DFT results

## MoSeTe [R3m]
PBE+D3(BJ) results
K0: 53 GPa

## Pd4Se [P-421c], -0.5% biaxial strain in the (001) plane
LAK results
density of states within about 0.2 eV of the Fermi energy: 0.454 states/eV per atom

## Hf₂Sc₂O₅Se₂ [I4/mmm], at p = 4 GPa
DFT-PBEsol results
mean atomic volume: 15.3 A^3/atom

## 2H-CuGaO2 [P63/mmc]
PBE+D3(BJ) results
mean atomic volume: 11.2 A^3/atom
measured: CuGaO2 (R-3m): volume = 11.32 Å³/atom (diffraction)

## AuPdCoFe [Pmmm], +3% shear deformation between [001] and [100]
SevenNet-l3i5 (machine-learned potential) results
energy difference ΔE with respect to the unstrained lattice: 3.502 meV atom⁻¹
shear stress τ: 2.636 GPa

## cubic BiRb₃, uniaxially strained by +0.8% along [110]
RPBE results
density of states within about 0.2 eV of the Fermi energy: 0.049 states/eV per atom
energy difference ΔE with respect to the unstrained lattice: 0.119 meV atom⁻¹
σ (uniaxial, tension positive): 0.086 GPa

## NbTi₂N₂ [R3m]
PET-OMAD-S (machine-learned potential) results
mean atomic volume: 11.3 A^3/atom

## ZrNbO4 [P-4m2]
AM05 results
calculated band gap Eg: 0.00 eV

## zinc-blende CuCl, initially cubic ZB
CHGNet 0.3.0 (machine-learned potential) results
K0: 62 GPa
measured: bulk modulus = 40 GPa (cubic ZnS type, mean cation polyhedral modulus, equals crystal's by symmetry)

## NiPd₂RuGe₄ [Pm]
DFT-PBEsol results
density of states within about 0.2 eV of the Fermi energy: 0.308 states/eV per atom

## B2 AlNi, uniaxially strained by +1% along [111]
DFT-PBE results
density of states within about 0.2 eV of the Fermi energy: 0.426 states/eV per atom
mean Fermi speed: 7.242 10⁵ m/s
energy difference ΔE with respect to the unstrained lattice: 0.999 meV atom⁻¹
σ (uniaxial, tension positive): 2.730 GPa

## Ge₄S₂SeTe [Pm], (001) in-plane biaxial strain of +3%
rev-vdW-DF2 results
mean atomic volume: 24.6 A^3/atom

## CoMnRuSi [F-43m]
DFT-r2SCAN results
density of states within about 0.2 eV of the Fermi energy: 0.441 states/eV per atom
mean Fermi speed: 1.868 10⁵ m/s
spin polarization near the Fermi level: 87.65 %
maximum local spin moment: 3.134 μB

## InGaTe2 [P-6m2]
SevenNet-0+D3(BJ) (machine-learned potential) results
remark: without LO-TO splitting
highest optical phonon frequency at Γ: 242 cm-1

## WV₆Sr₄O₁₆ [I-43m]
PBE+U results
mean atomic volume: 19.6 A^3/atom

## Zn₂SiGeAs₄ [Pc]
MACE-MPA-0 (machine-learned potential) results
frequency of the lowest Γ-point optical mode (negative values denote imaginary frequencies): 58.89 cm-1